1. La₃Ga₃Mo₂O₁₂ (lanthanum gallium molybdenum oxide) [#1]: r²SCAN site magnetic moment (max.) 1.09 μ_B, saturation magnetisation μ_0M_s 0.00 T
2. Zr₃Sb (zirconium antimonide) [#86], elements: metals: r²SCAN minimum anti-site pair energy 2.98 eV
3. PdTeSe [P3m1], start: r²SCAN: G₀W₀@r2SCAN G_0W_0(r²SCAN) QP spectral weight Z at the Fermi energy 0.73, quasiparticle band narrowing at the Fermi energy (G₀W₀ on top of r²SCAN) -5 %, r2SCAN+G0W0 occupied QP bandwidth 6.50 eV
4. LiNbO3-type MgTiO3 [R3c]: HSE volume per atom 10.1 Å^3/atom; vs lab value: MgTiO3 (R-3): volume 10.25 Å³/atom (diffraction)
5. As2Te3 [P21/c], (021) surface: r2SCAN+rVV10 surface energy σ 0.33 J m-2
6. Si₇O₄N₂ [#4]: r²SCAN magnetic moment per atom 0.00 Bohr magnetons per atom
7. VFe₃B₄ (vanadium iron boride) [#59], dilute Cu impurity: r²SCAN enthalpy of solution of Cu 1.21 eV, enthalpy of dissolution per Cu atom at saturation 1.21 eV, change in supercell volume due to one Cu atom 0.7 Å3
8. Cd2Zn2PSe2I [Pc]: r2SCAN+rVV10 calculated density 5.23 g/cm3, signed distance to the hull of all other phases (positive above) 23 meV per atom, cohesive energy of the solid 2.63 eV/atom
9. NbVB₂ (niobium vanadium boride) [#63]: r²SCAN magnetic moment per atom 0.00 Bohr magnetons per atom
10. CsIrPtSiAs [#44]: r²SCAN volume per atom 24.2 Å^3/atom
11. NaPtAsS₂ [#4]: rev-vdW-DF2 magnetic moment per atom 0.00 Bohr magnetons per atom
12. Li₇Ag₂Ta₁₅O₄₄ (lithium silver tantalum oxide) [#146]: r2SCANh bandgap calculated with spin–orbit coupling (SOC) 1.53 eV, calculated density 7.58 g/cm3, signed distance to the hull of all other phases (positive above) 80 meV per atom
13. Ag₂Pt₃HfSe₆ (silver platinum hafnium selenide) [#164]: r2SCAN+rVV10 magnetic moment per atom 0.00 Bohr magnetons per atom
14. CaAg₂GeS₄ [#121]: r²SCAN volume per atom 23.8 Å^3/atom
15. LiMgZn2AlSe5 [P3m1]: r²SCAN calculated density 4.24 g/cm3, cohesive energy of the solid 3.28 eV/atom
16. Mn₆Ge (manganese germanide) [#11]: r²SCAN shear modulus of elasticity 37 GPa, Young modulus 97 GPa
17. K₂CuP (potassium copper phosphide) [#63], (100) facet: HSE06, as a correction to r2SCAN+rVV10 E_vac − E_VBM (HSE06) 1.76 eV, depth of the HSE06 conduction band edge below the vacuum level at the most stable surface -0.12 eV
18. CsYH₄ (cesium yttrium hydride) [#127]: an estimate of Ce³⁺'s light (r2SCAN+U ΔSCF and a learned potential's force constants, scaled to measurement) (remark: in a strongly distorted host) estimated Ce³⁺ 5d→4f emission energy 1.99 eV
19. KPd2InGe [P4/nmm]: r2SCAN+rVV10 volume per atom 21.7 Å^3/atom
20. Co15IrPt56 [Cm]: r²SCAN site magnetic moment (max.) 2.33 μ_B, saturation magnetisation μ_0M_s 0.53 T, abs((N_↑ − N_↓)/(N_↑ + N_↓)) at E_F 16 %, magnetic energy difference ΔE = E_other − E_FM (lowest-energy other order) 4 meV per magnetic atom
21. Li₄WO₅ (lithium tungsten oxide) [#2]: r2SCAN+U shear modulus of elasticity 61 GPa, Young modulus 151 GPa
22. Ag₅Ga₆O₁₂ (silver gallium oxide) [#59], (001) facet: r²SCAN WF 6.01 eV
23. Ag₄TeO₅ [#15]: HSE computed direct band gap 1.00 eV
24. CsLi₁₇Nb₁₈O₃₆ (cesium lithium niobium oxide) [#164]: HSE computed band gap 0.13 eV
25. WMo₂C₃ (tungsten molybdenum carbide) [#155]: r²SCAN ΔH_f -0.17 eV/atom
26. Ba₄HfN₄ (barium hafnium nitride) [#2]: the study of doping limits (r2SCAN, against HSE06's band edges) p-type Fermi-level pinning energy above the valence-band maximum 0.62 eV, n-type doping limit below the conduction band minimum 0.09 eV
27. Nb-Ag compound Nb₃Ag [#129]: r²SCAN calculated density 8.96 g/cm3, signed distance to the hull of all other phases (positive above) 54 meV per atom, cohesive energy of the solid 5.49 eV/atom, N(E_F) 0.94 per eV per atom
28. β-Sr₂SiO₄ [#14]: a search for surface states (r2SCAN) (remark: may differ on a face or cut of like energy) computed extent of occupied surface states into the band gap 0.00 eV
29. La₄ZrN₅ (lanthanum zirconium nitride) [#12]: r²SCAN calculated density 7.01 g/cm3, signed distance to the hull of all other phases (positive above) 25 meV per atom, cohesive energy of the solid 6.13 eV/atom, N(E_F) 0.18 per eV per atom
30. Li-Ba-Cu compound LiBaCu [#129]: r²SCAN compression modulus 18 GPa
31. Pt5Ga3 [Cmmm], (221) surface: RPBE (remark: on (221), nearest to Ga and Pt) RPBE energy barrier for dissociative chemisorption of CO₂(g) 1.09 eV, CO₂ dissociation TS energy (RPBE) 1.09 eV, RPBE dissociative adsorption energy of CO₂ (adjacent fragments) 0.39 eV
32. NiGa₄N₅ (nickel gallium nitride) [#115], (001) facet: r²SCAN surface energy σ 1.62 J m-2